According to r2SCAN meta-GGA, CaGe$_{4}$O$_{9}$ (C2) ((010) biaxial strain, ε = +0.5%) has a volume of 12.2 Å3/atom.
According to WC, strontium iron niobate (Fm$\bar{3}$m) (remark: not the ground state; doubtful: the run may have ended in a false, metastable or unconverged electronic or spin state) has a total magnetic moment per atom of 0.15 μB/atom.
According to PET-MAD-S 1.6 (machine-learned potential), HNa$_{2}$SbSr (P4/mmm) has a lowest q = 0 optical phonon frequency ν$_{opt}$ (minus sign if imaginary) of 74.96 cm^-1.
At the r2SCAN meta-GGA level, cadmium monosulfide (R3m) (remark: without LO-TO splitting) shows a highest-frequency Γ mode without LO–TO splitting of 295 cm^-1. Experiment gives CdS (F-43m) a highest zone-centre phonon of 246 cm⁻¹ (film, 4.1 nm, 100 K, in situ resonant Raman).
According to GGA-PBEsol, Zn2GeTe4 (I-42m) (+1.5% uniaxial strain along [100]) has a calculated band gap E$_{g}$ of 0.39 eV.
At the r2SCAN meta-GGA level, Y4AsBiSb2 (Cmmm) shows a cell length a of 8.711 Å, a length of lattice vector b of 12.29 Å, a c-axis length of 4.328 Å, a theoretical density of 6.332 g/cm^3, a mean NN distance of 3.025 Å and a shortest bond length from Bi to its first coordination sphere of 3.162 Å.
At the r2SCAN+rVV10 level, WOF3 (Cmcm) (+2.4% biaxial strain in the (100) plane, other dimensions held) shows an electronic density of states near the Fermi level (within about 0.2 eV) of 0.741 states/eV per atom, a strain energy of 18.49 meV per atom and an average of the two in-plane principal stresses (tension taken as positive) of 9.394 GPa.
According to r2SCAN meta-GGA, CuSc4C2S (P-6m2) has a volume of 15.6 Å3/atom.
At the r2SCAN meta-GGA level, SrGaPO (P3m1) shows a volume of 19.7 Å3/atom.
At the r2SCAN+D3(BJ) level, Ag2Br3Cl (Pm) (remark: without LO-TO splitting) shows a highest-frequency Γ mode without LO–TO splitting of 231 cm^-1.
At the WC level, Ni$_{4}$SnY (Cmmm) shows a calculated band gap E$_{g}$ of 0.00 eV.
At the HSE06 hybrid DFT level, Ba2GdTaO6 (Fm-3m) shows a calculated band gap E$_{g}$ of 4.90 eV.
At the r2SCAN meta-GGA level, In$_{2}$RhY (Cmcm) ((100) biaxial strain, ε$_{∥}$ = +1.6%, ε$_{⊥}$ = 0) shows an electronic density of states near the Fermi level (within about 0.2 eV) of 0.539 states/eV per atom, a strain energy of 6.668 meV per atom and an average of the two in-plane principal stresses (tension taken as positive) of 2.920 GPa.
At the mBJ level, LaMnSbO6 (P312) shows a total magnetic moment per atom of 0.33 μB/atom.
At the AFQMC level, LiNaS$_{2}$Zn (P3m1) shows a cohesion energy of 3.320 eV atom⁻¹.
According to AM05, Cd$_{4}$MgSe$_{2}$Te$_{3}$ (R3m) (under 6 GPa) has a volume of 28.6 Å3/atom.
At the optB88-vdW level, CoMg$_{5}$ (P4/mmm) shows a volume of 19.3 Å3/atom.
At the r2SCAN+D3(BJ) level, S$_{8}$TiV$_{2}$W (Pmm2) shows a volume of 17.9 Å3/atom.
At the optB86b-vdW+SOC level, Ba2HfFeO6 (Fm-3m) shows an electronic density of states near the Fermi level (within about 0.2 eV) of 0.460 states/eV per atom, a largest atomic spin magnetic moment of 1.669 Bohr magnetons and a maximum on-site orbital magnetic moment (absolute value) of 0.075 Bohr magnetons.
At the BEEF-vdW level, Cu$_{4}$ScTiZr$_{6}$ (I4mm) ((001) biaxial strain, ε = +1.2%) shows an electronic density of states near the Fermi level (within about 0.4 eV) of 0.777 states/eV per atom.
According to r2SCAN meta-GGA, Ga$_{2}$GeZr (I4/mmm) has an electronic density of states near the Fermi level (within about 0.2 eV) of 0.523 states/eV per atom, an avg. Fermi velocity v$_{F}$ of 5.319 10⁵ m/s, a free-carrier plasma energy averaged over all directions of 5.711 eV, an intraband plasma energy for polarisation parallel to the basal plane of 5.568 eV, a bare c-axis plasma frequency ω$_{p}$,c of 5.987 eV and a ρ$_{0λ}$ averaged over transport directions of 10.59 10⁻¹⁶ Ω m².
At the WC level, In$_{3}$NPSb (P3m1) shows an electronic density of states near the Fermi level (within about 0.2 eV) of 0.207 states/eV per atom.
According to DFT-LDA, BeCaP$_{4}$SiSn (I$\bar{4}$) (remark: doubtful: it includes the strain energy of another functional's geometry) has an E$_{form}$ of -0.25 eV atom⁻¹.
According to SCAN0, Al$_{3}$InN$_{6}$Sc$_{2}$ (P$\bar{3}$m1) ((0001) biaxial strain, ε = +0.8%) has a volume of 10.0 Å3/atom.